{"formula": "B3 N1 O3", "sg": "No. 155", "xc": "r2SCAN meta-GGA", "E_form [eV/atom]": -2.1}
{"formula": "Al1 Mn1 O6 Sb2", "sg": "No. 2", "xc": "r2SCAN+rVV10", "cell volume per atom [Å3/atom]": 14}
{"formula": "Nb3Ni", "sg": "Pm-3n", "xc": "r2SCAN meta-GGA", "ρ [g/cc]": 8.60, "energy relative to the most stable decomposition products [meV atom⁻¹]": 59, "cohesive energy per atom [eV/atom]": 6.05, "density of states at the Fermi level [per eV per atom]": 0.95}
{"formula": "hexagonal Laves phase TaFe2", "xc": "r2SCAN with spin-orbit coupling in second variation", "orbital contribution μL to the moment of the most magnetic atom in r²SCAN [Bohr magnetons]": 0.074}
{"formula": "B1 Na1 O6 Si2", "sg": "No. 81", "xc": "r2SCAN meta-GGA", "cell volume per atom [Å3/atom]": 12}
{"formula": "PtCu3", "sg": "Pm-3m", "xc": "r2SCAN meta-GGA", "E_form [eV/atom]": -0.2, "measured": "formation enthalpy -43.2 kJ/mol"}
{"formula": "Bi2 F5 O4 Sb1 Th1", "sg": "No. 11", "xc": "HSE06 hybrid DFT", "theoretical band gap [eV]": 4.3}
{"formula": "Mn3Rh4As", "sg": "Im-3m", "xc": "r2SCAN+rVV10", "theoretical band gap [eV]": 0.0}
{"formula": "Bi12 La1 Ru4", "sg": "No. 204", "xc": "r2SCAN meta-GGA", "cell volume per atom [Å3/atom]": 27}
{"formula": "Ag2 Hf1 Se4 Tl2", "sg": "No. 12", "xc": "r2SCAN+rVV10", "ρ [g/cc]": 8.35, "energy relative to the most stable decomposition products [meV atom⁻¹]": 22, "cohesive energy per atom [eV/atom]": 3.88}
{"formula": "La1 Na1 Sb2", "sg": "No. 194", "xc": "r2SCAN+rVV10", "ρ [g/cc]": 5.14, "cohesive energy per atom [eV/atom]": 3.59, "density of states at the Fermi level [per eV per atom]": 0.119}
{"formula": "Cu2 La1 Te4 Y1", "sg": "No. 12", "xc": "DFT (PBEsol)", "E_form [eV/atom]": -0.9}
{"formula": "F12 Li2 Ni3", "sg": "No. 148", "xc": "r2SCAN+U", "remark": "the magnetic order is undecided", "net magnetization [μB/atom]": 0.1}
{"formula": "Cl6 Cr1 Ti1 Tl2", "sg": "No. 1", "xc": "r2SCAN meta-GGA", "ρ [g/cc]": 4.57, "cohesive energy per atom [eV/atom]": 3.46}
{"formula": "La1 O1 S2 Sc1", "sg": "No. 11", "xc": "r2SCAN+rVV10", "net magnetization [μB/atom]": 0.0}
{"formula": "UPd2Sn", "sg": "I4/mmm", "xc": "r2SCAN meta-GGA", "E_form [eV/atom]": -0.6}